Simulation summary

When trigonal AsGa3N2 [P3m1] is calculated with DFT-HSE06, the minimum optical phonon frequency ω_min at the Γ point (imaginary modes negative) is 69.46 1/cm.
When hexagonal AsNb3P2 [P-6m2] is calculated with PET-OMat-S (machine-learned potential), the minimum optical phonon frequency ω_min at the Γ point (imaginary modes negative) is 146.8 1/cm.
When trigonal ordered In0.25Ga0.75P0.75Sb0.25 [P3m1] (+1.6% biaxial strain in (11-20), no Poisson relaxation) is calculated with PET-OMat-S (machine-learned potential), the minimum optical phonon frequency ω_min at the Γ point (imaginary modes negative) is 40.58 1/cm.
When wurtz-stannite Ag2CdS4Si is calculated with DFT-HSE06, the minimum optical phonon frequency ω_min at the Γ point (imaginary modes negative) is 35.09 1/cm.
When trigonal Ag2BiGaO4 [P-3m1] is calculated with DFT-r2SCAN (remark: doubtful), the minimum optical phonon frequency ω_min at the Γ point (imaginary modes negative) is 21.85 1/cm.
When tetragonal Ag2CuSnTe4 [I-42m] is calculated with MACE-MPA-0 (machine-learned potential), the minimum optical phonon frequency ω_min at the Γ point (imaginary modes negative) is 40.91 1/cm.
When rhombohedral ordered Ga0.75Al0.25P0.5Sb0.5 [R3m] (+2.4% strain applied along the [11-20] axis) is calculated with vdW-DF2, the minimum optical phonon frequency ω_min at the Γ point (imaginary modes negative) is 41.11 1/cm.
When tetragonal CoIrSnTi [I-4m2] is calculated with DFT-r2SCAN, the minimum optical phonon frequency ω_min at the Γ point (imaginary modes negative) is 131.8 1/cm.
When trigonal F2GeN2Sr2 [P-3m1] is calculated with PET-MAD-S 1.6 (machine-learned potential), the minimum optical phonon frequency ω_min at the Γ point (imaginary modes negative) is 65.47 1/cm.
We ran DFT-r2SCAN on GaAlAs2 [P3m1] and found that its minimum optical phonon frequency ω_min at the Γ point (imaginary modes negative) is 64.61 1/cm, its average κ_L at 300 K is 44.33 W/m-K, its basal-plane (⊥ c) lattice thermal conductivity at T = 300 K is 47.93 W/m-K and its average κ_L at 300 K (isotopically pure) is 45.19 W/m-K. Measurements on Al0.5Ga0.5As (alloy, F-43m) find a thermal conductivity of 11 W/(m K) (alloy).
We ran DFT-r2SCAN on rhombohedral BeCs4P2 [R-3m] and found that its minimum optical phonon frequency ω_min at the Γ point (imaginary modes negative) is 37.26 1/cm, its average electronic part of the relative permittivity is 4.483 and its directionally averaged long-wavelength refractive index is 2.117.
We ran DFT-r2SCAN on tetragonal B2IrRhSr [I-4m2] and found that its minimum optical phonon frequency ω_min at the Γ point (imaginary modes negative) is 96.39 1/cm.
When rhombohedral AlCZr2 [R3m] (in the unit cell of Ti2AlC) is calculated with DFT-r2SCAN, the minimum optical phonon frequency ω_min at the Γ point (imaginary modes negative) is 214.8 1/cm.
When tetragonal Au2Ge2Y [I4/mmm] (in the unit cell of YPd2Ge2) is calculated with DFT-PBEsol, the minimum optical phonon frequency ω_min at the Γ point (imaginary modes negative) is 24.43 1/cm.
We ran DFT-PBEsol on rhombohedral Mg5O6Zn [R32] ((0001) plane strained biaxially by +0.5%) and found that its minimum optical phonon frequency ω_min at the Γ point (imaginary modes negative) is 175.6 1/cm, its average κ_L at 300 K is 24.54 W/m-K, its basal-plane (⊥ c) lattice thermal conductivity at T = 300 K is 18.31 W/m-K, its phonon thermal conductivity along the c-axis at 300 K is 36.99 W/m-K and its average κ_L at 300 K (isotopically pure) is 25.30 W/m-K.
When rhombohedral bismuth triselenide [R-3c] is calculated with DFT-PBEsol, the minimum optical phonon frequency ω_min at the Γ point (imaginary modes negative) is 28.77 1/cm, the average κ_L at 300 K is 0.816 W/m-K, the basal-plane (⊥ c) lattice thermal conductivity at T = 300 K is 0.793 W/m-K, the phonon thermal conductivity along the c-axis at 300 K is 0.861 W/m-K and the average κ_L at 300 K (isotopically pure) is 0.817 W/m-K. Measurements on Bi2Se3 (R-3m) find a thermal conductivity of 2.4 W/(m K) (298 K), a thermal conductivity of 2.39 W/(m K) (in the basal plane, 300 K, less the electrons' part, lattice part) and a thermal conductivity of 0.024 W/(cm K) (298 K, lattice part).
When hexagonal B2Rh3Sc [P6/mmm] (in the unit cell of YRh3B2) is calculated with PET-MAD-S 1.6 (machine-learned potential), the minimum optical phonon frequency ω_min at the Γ point (imaginary modes negative) is 12.96 1/cm.
When rhombohedral chromium(VI) fluoride [R-3] is calculated with rVV10, the minimum optical phonon frequency ω_min at the Γ point (imaginary modes negative) is 89.43 1/cm.
When Pt2AgZn [P4/mmm] (at 6 GPa) is calculated with DFT-HSE06, the minimum optical phonon frequency ω_min at the Γ point (imaginary modes negative) is 77.14 1/cm.
When rhombohedral ordered In0.75Ga0.25Se [R3m] (+1.6% strain applied along the [11-20] axis) is calculated with r2SCAN+D3(BJ), the minimum optical phonon frequency ω_min at the Γ point (imaginary modes negative) is 16.80 1/cm.
When MgWN2 [P63mc] is calculated with DFT-HSE06, the minimum optical phonon frequency ω_min at the Γ point (imaginary modes negative) is -67.76 1/cm.
When Sr2AuSb [Fm-3m] is calculated with DFT-PBEsol, the minimum optical phonon frequency ω_min at the Γ point (imaginary modes negative) is 43.99 1/cm, the average κ_L at 300 K is 0.798 W/m-K and the average κ_L at 300 K (isotopically pure) is 0.799 W/m-K.
We ran DFT-PBEsol on orthorhombic GaSiTi [Cmcm] and found that its minimum optical phonon frequency ω_min at the Γ point (imaginary modes negative) is 108.2 1/cm, its EPC constant λ is 0.347 and its electron mean free path at 300 K is 7.909 nm.
When Cs2MgI2Cl2 [I4/mmm] is calculated with DFT (LDA), the minimum optical phonon frequency ω_min at the Γ point (imaginary modes negative) is 37.64 1/cm, the average electronic part of the relative permittivity is 3.466, the directionally averaged long-wavelength refractive index is 1.862 and the optical birefringence (extraordinary minus ordinary) is 0.024.